{"compound": "HfSe2Cl12", "space_group": "Fdd2, No. 43", "method": "r²SCAN + spin-orbit coupling", "r²SCAN energy gap with spin-orbit interaction [eV]": 3.15}
{"compound": "RbIrSe2", "space_group": "P-3m1, No. 164", "method": "r²SCAN + spin-orbit coupling", "r²SCAN energy gap with spin-orbit interaction [eV]": 1.29}
{"compound": "K4Na2AsP", "space_group": "P-6m2", "method": "r²SCAN + spin-orbit coupling", "r²SCAN energy gap with spin-orbit interaction [eV]": 0.69}
{"compound": "LiLaCd2O4", "space_group": "Cmcm, No. 63", "method": "r²SCAN + spin-orbit coupling", "r²SCAN energy gap with spin-orbit interaction [eV]": 2.23}
{"compound": "Rb3Sc3TiS8", "space_group": "R-3m", "method": "r²SCAN + spin-orbit coupling", "r²SCAN energy gap with spin-orbit interaction [eV]": 1.23}
{"compound": "KNaTiS3", "space_group": "Cmcm, No. 63", "method": "r²SCAN + spin-orbit coupling", "r²SCAN energy gap with spin-orbit interaction [eV]": 1.52}
{"compound": "RbKCO3", "space_group": "C2/c, No. 15", "method": "r²SCAN + spin-orbit coupling", "r²SCAN energy gap with spin-orbit interaction [eV]": 4.56}
{"compound": "Ba3Sr3As2P4", "space_group": "P-62m", "method": "r²SCAN + spin-orbit coupling", "r²SCAN energy gap with spin-orbit interaction [eV]": 0.73}
{"compound": "phenakite-type LiZnPO4", "method": "r²SCAN + spin-orbit coupling", "r²SCAN energy gap with spin-orbit interaction [eV]": 4.92}
{"compound": "Cs2NiH4", "space_group": "I4/mmm, No. 139", "method": "r²SCAN + spin-orbit coupling", "r²SCAN energy gap with spin-orbit interaction [eV]": 1.35}
{"compound": "C10H7BF2", "space_group": "P21/c", "method": "r²SCAN + spin-orbit coupling", "r²SCAN energy gap with spin-orbit interaction [eV]": 2.68}
{"compound": "Ga2Se3", "space_group": "C2/m, No. 12", "measured": "Ga2Se3 (phase not stated): band gap = 1.9 eV", "method": "r²SCAN + spin-orbit coupling", "r²SCAN energy gap with spin-orbit interaction [eV]": 1.58}
{"compound": "K2ThMo3O12", "space_group": "C2/c, No. 15", "method": "r²SCAN + spin-orbit coupling", "r²SCAN energy gap with spin-orbit interaction [eV]": 3.99}
{"compound": "NaLiCO3", "space_group": "P-62m", "method": "r²SCAN + spin-orbit coupling", "r²SCAN energy gap with spin-orbit interaction [eV]": 5.04}
{"compound": "Au2HfTe3", "space_group": "C2/m", "method": "r²SCAN + spin-orbit coupling", "r²SCAN energy gap with spin-orbit interaction [eV]": 0.42}
{"compound": "CsBiMo2O8", "space_group": "P-3, No. 147", "method": "r²SCAN + spin-orbit coupling", "r²SCAN energy gap with spin-orbit interaction [eV]": 3.40}
{"compound": "(H3O)VF6", "space_group": "P-1", "method": "r²SCAN + spin-orbit coupling", "r²SCAN energy gap with spin-orbit interaction [eV]": 3.54}
{"compound": "RbNaSrBr4", "space_group": "P2_1/m, No. 11", "method": "r²SCAN + spin-orbit coupling", "r²SCAN energy gap with spin-orbit interaction [eV]": 4.55}
{"compound": "Na4ThW4O16", "space_group": "I4_1/a, No. 88", "method": "r²SCAN + spin-orbit coupling", "r²SCAN energy gap with spin-orbit interaction [eV]": 5.05}
{"compound": "C10H11Cl2NO2", "space_group": "Pc", "method": "r²SCAN + spin-orbit coupling", "r²SCAN energy gap with spin-orbit interaction [eV]": 2.43}
{"compound": "YBi2O4Br", "space_group": "P4/mmm, No. 123", "method": "r²SCAN + spin-orbit coupling", "r²SCAN energy gap with spin-orbit interaction [eV]": 1.59}
{"compound": "RbAu3Se2", "space_group": "P-3m1, No. 164", "method": "r²SCAN + spin-orbit coupling", "r²SCAN energy gap with spin-orbit interaction [eV]": 1.34}
{"compound": "KLi2LaSb2", "space_group": "P-3m1, No. 164", "method": "r²SCAN + spin-orbit coupling", "r²SCAN energy gap with spin-orbit interaction [eV]": 0.82}
{"compound": "TlHSO4", "space_group": "P2_1/m, No. 11", "method": "r²SCAN + spin-orbit coupling", "r²SCAN energy gap with spin-orbit interaction [eV]": 4.73}
{"compound": "RbMg3CdSb3", "space_group": "Pmm2, No. 25", "method": "r²SCAN + spin-orbit coupling", "r²SCAN energy gap with spin-orbit interaction [eV]": 0.89}
{"compound": "LaCuOSe", "space_group": "P4/nmm", "measured": "band gap = 2.8 eV (powder, diffuse reflectance absorption edge)", "method": "r²SCAN + spin-orbit coupling", "r²SCAN energy gap with spin-orbit interaction [eV]": 1.79}